At the r2SCAN level, monoclinic O2 Ta1 (space group P2$_{1}$/c) shows a calculated direct band gap of 0.708 eV. Experiment gives O2 Ta1 (P42/mnm) a band gap of 0.3 eV (film, spectroscopic ellipsometry).
According to SevenNet-l3i5 (machine-learned potential), tetragonal Mo1 Rh2 Ta1 (space group P4/mmm) (at a pressure of 2.5 GPa) has a volume of 15 Å^3/atom.
According to PBEsol, tetragonal Ba1 Co1 H1 O2 (space group P4/mmm) has a c$_{13}$ of 88.60 GPa, a c$_{33}$ of 187.4 GPa, a c$_{44}$ of 91.98 GPa, a highest spin moment of any atom of 1.576 μ_B, a ν (Hill average) of 0.260 and a longitudinal sound speed in the polycrystalline material of 5.935 km/s.
At the PBEsol level, Ba2MnGa2O6 (space group R-3m) shows a ρ of 5.977 g/cm^3, an average nearest-neighbor distance of 2.052 angstrom, a length of lattice vector a of 5.747 angstrom, a c-axis lattice parameter of 16.46 angstrom and a ⟨d⟩ from the Ga site to its 3 NNs of 1.850 angstrom.
At the r2SCAN level, YbCoIn2 (space group Cmcm) (remark: doubtful) shows a DOS within ~0.2 eV of E$_{F}$ of 2.033 states/eV per atom.
At the r2SCAN level, monoclinic Ba1 Bi4 Ca1 Sr2 Zn2 (space group Cm) (+1.5% isotropic strain within the (001) plane) shows an E$_{strain}$ of 2.704 meV per atom and an average in-plane normal stress (+ tensile, − compressive) of 0.880 GPa.
According to MEAM (force field), orthorhombic Fe8 Mn1 Ni3 (space group Pmmm) (at a pressure of 10 GPa) has a volume of 11 Å^3/atom.
According to PBEsol, Pb2SeTe (space group Fd-3m) has a formation energy per atom of -0.5 eV per atom.
According to r2SCAN, rhombohedral LaAlO$_{3}$ (applied [0001]–[11-20] shear of +3%) has an electron band mass of 0.61 mₑ.
According to rev-vdW-DF2, In2CuGeO5 (space group P3m1) has a calculated band-gap energy of 0.0 eV.
At the r2SCAN level, tetragonal Br1 I1 K1 Rb1 (space group P4/mmm) shows a calculated band-gap energy of 4.7 eV.
According to MGGAC, HfTiCu (space group P4/nmm) has a DOS within ~0.2 eV of E$_{F}$ of 0.453 states/eV per atom.
According to PBEsol, CdTiO3 (space group Pnma) (remark: doubtful) has an electron band mass of 0.81 mₑ.
According to rev-vdW-DF2, monoclinic Pt1 S2 Se2 Ti1 (space group Pm) has a length of lattice vector a of 8.083 angstrom, a b-axis length of 3.558 angstrom, a c-axis lattice parameter of 8.603 angstrom, a ρ of 6.248 g/cm^3, an average nearest-neighbor distance of 2.429 angstrom and a β angle of the conventional unit cell of 92.74 deg.
At the LDA level, rhombohedral V4 W1 (space group R-3m) shows a DOS within ~0.2 eV of E$_{F}$ of 1.440 states/eV per atom.
At the r2SCAN+SOC level, orthorhombic Nb6 Pb1 S16 (space group Amm2) (at a pressure of 2 GPa) shows a DOS within ~0.4 eV of E$_{F}$ of 0.270 states/eV per atom.
According to MACE-MPA-0 (machine-learned potential), BaSrSc4O8 (space group P-31m) has a volume of 17 Å^3/atom.
At the r2SCAN+D3(BJ) level, alpha-HgS (-0.75% isotropic strain within the (11-20) plane) shows a volume of 24 Å^3/atom. Experimentally, unstrained HgS (P3221) has a volume of 23.55 Å³/atom (diffraction).
According to PBEsol, tetragonal ordered Ta$_{0.5}$Nb$_{0.5}$W$_{3}$ (space group P4/mmm) has a lowest zone-center optical phonon frequency (negative if imaginary) of 130.4 cm-1.
At the LDA level, tetragonal Cd1 Cu4 S5 (space group I-4) shows a DOS within ~0.2 eV of E$_{F}$ of 0.720 states/eV per atom.
At the PBEsol level, rhombohedral As1 O6 P1 Y2 (space group R3m) shows a calculated direct band gap of 3.572 eV.
At the MACE-MPA-0 (machine-learned potential) level, tetragonal Ag2 Al4 Ir1 Pt1 (space group P4mm) (uniaxial strain ∥ [100]: -1.5%) shows a volume of 15 Å^3/atom.
According to LDA, tetragonal Cu3 Mn1 Te4 (space group P-42m) (constrained to the MnFe$_{3}$Te$_{4}$ lattice) has a DOS within ~0.2 eV of E$_{F}$ of 0.428 states/eV per atom, a spin polarization near E$_{F}$ of 36.83 %, a highest spin moment of any atom of 2.629 μ_B, a MAE per atom (> 0 for easy axis) of 0.012 meV per atom, a MAE density (easy axis if positive) of 0.095 MJ/m³ and a M$_{orb}$ for the most magnetic atomic species of 0.110 μ_B.
At the r2SCAN level, monoclinic Ag3 Bi1 Se4 (space group Pc) shows a ρ of 6.259 g/cm^3, an average nearest-neighbor distance of 2.590 angstrom, a length of lattice vector a of 7.463 angstrom, a b-axis length of 8.736 angstrom, a c-axis lattice parameter of 7.380 angstrom and a β angle of the conventional unit cell of 110.6 deg.